DFT results

Within DFT-PBEsol, BiPb3Ag2 (Fmm2, #42) is found to have an ωln of 5.9 meV, a λL (clean limit) of 44 nm, a coherence length ξ of the defect-free superconductor of 266 nm, a relative width of the superconducting gap distribution on the Fermi surface of 34 % and a λ⟨ω²⟩ of 39 meV².
TaHfB2P (P3m1, #156) was studied in DFT-r2SCAN, where its mean atomic volume equals 12.2 A^3/atom.
RePbO4I (R3, #146) was studied in r2SCAN+rVV10, where its mean atomic volume equals 25.0 A^3/atom.
Within r2SCAN+rVV10, Sn2CsCl5 (Ima2, #46) is found to have a formation energy of -1.55 eV/atom.
Within DFT-r2SCAN, Bi2Nb3 (I4/mmm, #139) is found to have a magnetization M of 0.00 Bohr magnetons per atom.
Bi4In4Cs3 (I4/mmm, #139) was studied in r2SCAN+rVV10, where its magnetization M equals 0.00 Bohr magnetons per atom.
Measurements on InTe (tetragonal TlSe-type, I4/mcm) find a band gap of 0.4 eV (77 K, scanning tunnelling spectroscopy). Within DFT-HSE06, InTe (R3m, #160) is found to have a calculated band gap Eg of 1.02 eV.
Within PET-MAD, on structures that it relaxed and DFT didn't, Al3GaPt2(111) surface (Pn-3m, #224) (remark: on (111), nearest to Al and Pt) is found to have an E_ads(dissociated H2, adjacent fragments, MLIP//MLIP) of -0.10 eV.